First-principles data

[HSE] ordered Ge₀.₅Si₀.₅ (P2₁, No. 4): theoretical smallest direct gap = 1.12 eV, theoretical band gap with SOC = 0.94 eV, density = 3.91 g/cm^3, ΔE vs. competing phases = 12 meV/atom; vs experimental value: Ge0.5Si0.5 (alloy, amorphous): optical gap = 1.43 eV (film, hydrogenated a-Si,Ge:H, about 50 at.% Ge, magnetron sputtered, Tauc plot)
[HSE] Ag₃SnGe₃SiP₆ (Fmm2, No. 42): theoretical smallest direct gap = 0.72 eV
[HSE] PtS₂ (R-3m, No. 166): theoretical smallest direct gap = 2.01 eV
[HSE] LaTaO₄ (P2₁/c, No. 14): theoretical smallest direct gap = 5.02 eV
[r²SCANh] ordered Cd₀.₅Zn₀.₅As₂ (F222, No. 22): theoretical smallest direct gap = 1.72 eV, theoretical band gap with SOC = 1.17 eV, density = 5.68 g/cm^3, ΔE vs. competing phases = 39 meV/atom
[r²SCAN] MgRh2S4 (Fd-3m): theoretical smallest direct gap = 1.27 eV
[HSE] AgCuSb2Se4 (P21/m): theoretical smallest direct gap = 1.27 eV
[HSE] ordered Ga₀.₅Al₁.₅O₃ (Cm, No. 8): theoretical smallest direct gap = 5.90 eV, theoretical band gap with SOC = 5.72 eV, density = 4.27 g/cm^3, ΔE vs. competing phases = 16 meV/atom; vs experimental value: Ga0.5Al1.5O3 (alloy, R-3c): band gap = 7.88 eV (film, XPS energy-loss onset)
[HSE] Zr₂N₂S (P-3m1, No. 164): theoretical smallest direct gap = 2.62 eV
[HSE] Bi₃W₄P₃S₈ (P3, No. 143): theoretical smallest direct gap = 1.70 eV
[HSE] Y2WO6 (Pbcn): theoretical smallest direct gap = 3.86 eV, density = 6.57 g/cm^3; vs experimental value: Y2WO6 (P21/m): density = 6630 kg/m³
[HSE] ordered Ga₁.₅Al₀.₅O₃ (P-1, No. 2): theoretical smallest direct gap = 4.62 eV, theoretical band gap with SOC = 4.59 eV; vs experimental value: Ga1.5Al0.5O3 (alloy, monoclinic beta, C2/m): band gap = 5.15 eV (film, XPS energy loss onset)
[HSE] TiOS (P2₁3, No. 198): theoretical smallest direct gap = 2.86 eV
[HSE] CdTe₃ (C2/c, No. 15): theoretical smallest direct gap = 0.67 eV
[HSE] Mn₆TeO₁₂ (R-3, No. 148): theoretical smallest direct gap = 3.34 eV, density = 5.39 g/cm^3, ΔE vs. competing phases = 27 meV/atom
[HSE06+D3] BF₃ (P6₃/m, No. 176): theoretical smallest direct gap = 10.65 eV, density = 1.92 g/cm^3, ΔE vs. competing phases = 9 meV/atom; vs experimental value: BF3 (phase not stated): density = 1.87 g/cm³ (143 K, solid, relative density)